Calculated properties

Compound, Symmetry, Functional, Average volume per atom [Å³ per atom], experiment
orthorhombic CsLaCdTe3, "Cmcm, No. 63", r2SCAN meta-GGA, 41, "volume 39.28 Å³/atom (293 K, diffraction)"
orthorhombic SrCaZr10Bi2N5, "Imm2, No. 44", r2SCAN meta-GGA, 20, -
monoclinic Ba7Hf8S23, "Pc, No. 7", r²SCAN+rVV10, 25, -
Al8O7Cl8, Cmm2, rev-vdW-DF2, 16, -
rhombohedral SrZr4CN4, "R-3m, No. 166", r2SCAN meta-GGA, 13, -
Ba3ScHfZrO8F, P4mm, HSE06 hybrid DFT, 15, -
RuPdAlSi, P4/mmm, r2SCAN meta-GGA, 15, -
tetragonal BaPbTi2O6, "I4mm, No. 107", HSEsol, 12, -